ZnSe (001) with a Ti₃Cu₄ overlayer by r2SCAN with HSE06 band edges (remark: this method failed its lab check) → n-type SBH 1.08 eV, p-type SBH 1.21 eV
Al₃Os on a ZrO₂ substrate by r2SCAN with HSE06 band edges (remark: a learned potential made the glass; doubtful) → p-type SBH 4.206 eV
Bi solute in Mo at 450 K by r²SCAN → grain-boundary segregation free energy ΔG_seg -1.650 eV, segregation energy at the most favourable site -1.956 eV, change in crystal volume due to one solute atom 6.992 Å3
hexagonal GaN (11-20) covered by rhombohedral CaCN₂ (01-12) by r2SCAN+rVV10 → ideal work of separation (W_sep) 0.83 J/m2, shortest film–substrate distance 2.04 Å, interface dipole -0.85 eV
InAlAs₂ (001) with an Yb overlayer by r2SCAN with HSE06 band edges (remark: this method failed a lab check: a barrier's change between two contacts on one III–V crystal; this method failed a lab check: a barrier's change between two nitrides or other such compounds on Si or Ge) → n-type SBH 0.26 eV, p-type SBH 1.10 eV
diamond (100) with a Sc₃RuC₄ overlayer by r²SCAN → γ_int 3.41 J/m2
Si (111) with a TiSi overlayer, with Ag segregated at the interface by r²SCAN → γ_int 1.46 J/m2
Ga (010)/Si₂N₂O (110) stack by r2SCAN+rVV10 with HSE06 band edges → n-type SBH 4.12 eV
cubic ZnTe (110) covered by tetragonal TeO₂ (101) by r2SCAN+rVV10 → ideal work of separation (W_sep) 0.26 J/m2, shortest film–substrate distance 1.95 Å, interface dipole -0.75 eV
monoclinic NdS₂ (100) covered by orthorhombic RuB₂ (110) by r2SCAN+rVV10 (remark: this method failed a lab check: work of separation) → ideal work of separation (W_sep) 1.30 J/m2
ZnO (000-1) with a MgIn overlayer by r2SCAN with HSE06 band edges (remark: this method failed its lab check) → n-type SBH 0.16 eV, p-type SBH 2.34 eV
I-42d CuInTe2(110) on I-42d CuGaTe2(110) by r2SCAN+rVV10 with HSE06 band edges (remark: this method missed its lab check) → CBO (CuInTe₂ − CuGaTe₂) -0.39 eV
In0.25Al0.125Ga0.625As0.8125P0.1875/Ga0.5625Al0.4375As interface, strained to Ga0.5625Al0.4375As (110) by HSE06 + spin-orbit coupling → CBO (Ga0.5625Al0.4375As − In0.25Al0.125Ga0.625As0.8125P0.1875) 0.335 eV, VBO (In0.25Al0.125Ga0.625As0.8125P0.1875 − Ga0.5625Al0.4375As) 0.201 eV, calculated Eg(In₀.₂₅Al₀.₁₂₅Ga₀.₆₂₅As₀.₈₁₂₅P₀.₁₈₇₅) 1.372 eV, calculated Eg(Al₀.₄₃₇₅Ga₀.₅₆₂₅As) 1.908 eV
monoclinic Y₂SiO₅ (10-1) covered by 1T-PtTe₂ (0001) by r2SCAN+rVV10 (remark: this method failed a lab check: work of separation) → ideal work of separation (W_sep) 0.36 J/m2
NbSn2 on AlN(000-1) by r2SCAN with HSE06 band edges (remark: this method failed its lab check) → n-type SBH 1.90 eV, p-type SBH 3.71 eV
I4/mmm Ca4As2O(103) on R-3 CaSnF6(11-20) by r2SCAN+rVV10 with HSE06 band edges → VBO (Ca₄As₂O − CaSnF₆) 7.23 eV, CBO (Ca₄As₂O − CaSnF₆) 1.11 eV
bilayer Nb3TeCl7 by r2SCAN+rVV10 (remark: this method failed a lab check: normal stiffness) → normal stiffness Kn 54.3 GPa/nm
LaAlO₃ (R-3c) by HSE06 → calculated energy gap including spin-orbit interaction 5.24 eV [measured: band gap 5.6 eV (single crystal, optical measurement)]
cubic ZnS (100)/orthorhombic Bi₂TeO₆ (010) heterostructure by r2SCAN+rVV10 with HSE06 band edges → VBO (ZnS − Bi₂TeO₆) 1.72 eV, CBO (ZnS − Bi₂TeO₆) 2.15 eV
1L BiOCl supported on 1T-TaSe₂ by r2SCAN+rVV10 → ideal work of separation (unrelaxed) 0.230 J/m2, height of the monolayer above the substrate surface 3.281 Å, WF of the contact 4.830 eV
tetragonal TaRu (101) on chalcopyrite-type ZnSnSb₂ (110) by r2SCAN+rVV10 with HSE06 band edges (remark: this method failed a lab check: a barrier's change between two metals on one substrate) → n-type SBH 0.19 eV, p-type SBH 0.17 eV
platinum substitution for cobalt at the CoSi₂(001)/Si(001) interface with half an atomic plane of Co, 1.69×10¹⁴/cm² by HSE06 (remark: an idealized interface; the same calculation in r2SCAN failed its lab check) → barrier height for electrons (ΦB,n) 0.66 eV, SBH for holes 0.50 eV
SiO₂ (001) (P4₁2₁2) covered by orthorhombic Cs₂S₃ (010) by r2SCAN+rVV10 → shortest film–substrate distance 2.19 Å
Pb (111)/MgF₂ (110) stack by r2SCAN+rVV10 with HSE06 band edges → n-type SBH 2.28 eV